First-principles data

At the HSE06 level, orthorhombic ordered Mg₀.₅Cd₀.₅Se in No. 33 shows a calculated minimum direct band gap of 2.64 eV and a calculated energy gap including spin-orbit interaction of 2.51 eV. At the HSE06 level, ceria (CeO₂) shows a calculated minimum direct band gap of 3.67 eV. Measurements on it find a smallest direct gap of 3.37 eV (fluorite, powder, diffuse reflectance). At the HSE06 level, orthorhombic Cs₂Te in No. 62 shows a calculated minimum direct band gap of 2.65 eV. When it is measured, the band gap is 3.3 eV. According to HSE06, monoclinic Bi₂HgSe₄ in No. 12 has a calculated minimum direct band gap of 1.23 eV and a calculated energy gap including spin-orbit interaction of 0.88 eV. At the HSE06 level, CuAu-ordered Ga2SbAs in P-4m2 shows a calculated minimum direct band gap of 0.56 eV, a calculated energy gap including spin-orbit interaction of 0.36 eV, a mass density of 5.39 g/cm3 and a formation energy with respect to competing phases of 35 meV atom⁻¹. As measured, GaAs0.5Sb0.5 (alloy, F-43m) has a band gap of 0.81 eV. According to HSE06, trigonal BaO₆Sb₂ in No. 162 has a calculated minimum direct band gap of 5.01 eV, a calculated energy gap including spin-orbit interaction of 4.93 eV, a mass density of 5.58 g/cm3 and a formation energy with respect to competing phases of -181 meV atom⁻¹. At the HSE06 level, Ca2TiSnO6 in P21/c shows a calculated minimum direct band gap of 4.12 eV, a calculated energy gap including spin-orbit interaction of 4.07 eV, a mass density of 4.86 g/cm3 and a formation energy with respect to competing phases of 10 meV atom⁻¹. According to r2SCANh, tetragonal Ba₂N₂Zn in No. 139 has a calculated minimum direct band gap of 1.33 eV, a calculated energy gap including spin-orbit interaction of 1.23 eV, a mass density of 5.45 g/cm3 and a formation energy with respect to competing phases of -49 meV atom⁻¹. According to HSE06, BiGaTe in Pnma has a calculated minimum direct band gap of 1.04 eV. According to HSE06, orthorhombic CuPPtS₂ in No. 36 has a calculated minimum direct band gap of 1.27 eV and a calculated energy gap including spin-orbit interaction of 0.73 eV. At the HSE06 level, trigonal Mg₃Se₂Te in No. 164 shows a calculated minimum direct band gap of 2.15 eV. According to HSE06, rhombohedral Bi₃SbTe₆ in No. 160 has a calculated minimum direct band gap of 1.02 eV, a calculated energy gap including spin-orbit interaction of 0.10 eV, a mass density of 7.03 g/cm3 and a formation energy with respect to competing phases of 2 meV atom⁻¹. At the HSE06 level, triclinic Al₇BO₇₂V₂₄ in No. 2 shows a calculated minimum direct band gap of 3.71 eV. At the HSE06 level, Hf3SnO8 in I-42m shows a calculated minimum direct band gap of 5.60 eV. At the HSE06 level, tetragonal ordered Mg₀.₇₅Cd₀.₂₅S in No. 115 shows a calculated minimum direct band gap of 3.70 eV. According to HSE06, olivine-type GeNaO₄Sm (remark: 4f levels left out) has a calculated minimum direct band gap of 5.51 eV and a calculated energy gap including spin-orbit interaction of 5.35 eV. According to r2SCAN+rVV10, monoclinic LaO₄Sr in No. 8 has a calculated minimum direct band gap of 0.61 eV and a calculated energy gap including spin-orbit interaction of 0.23 eV. According to HSE06, orthorhombic O₄RaTm₂ in No. 63 (remark: 4f levels left out) has a calculated minimum direct band gap of 4.45 eV and a calculated energy gap including spin-orbit interaction of 4.32 eV. According to HSE06, KLaS4 in P4/nbm has a calculated minimum direct band gap of 2.75 eV and a calculated energy gap including spin-orbit interaction of 2.28 eV. According to HSE06, Co2P5O16 in P2/c has a calculated minimum direct band gap of 0.46 eV, a mass density of 2.72 g/cm3 and a formation energy with respect to competing phases of 89 meV atom⁻¹. According to HSE06, chalcopyrite GeMgSb₂ has a calculated minimum direct band gap of 1.00 eV and a calculated energy gap including spin-orbit interaction of 0.82 eV. According to HSE06, tetragonal Gd₂Te₃ in No. 115 has a calculated minimum direct band gap of 0.68 eV. At the HSE06 level, triclinic Ag₁₆Cd₈O₃₂PdSi₇ in No. 1 shows a calculated minimum direct band gap of 1.28 eV. At the HSE06 level, monoclinic La₂MgO₆Pd in No. 14 shows a calculated minimum direct band gap of 3.52 eV, a calculated energy gap including spin-orbit interaction of 3.48 eV, a mass density of 6.84 g/cm3 and a formation energy with respect to competing phases of -32 meV atom⁻¹.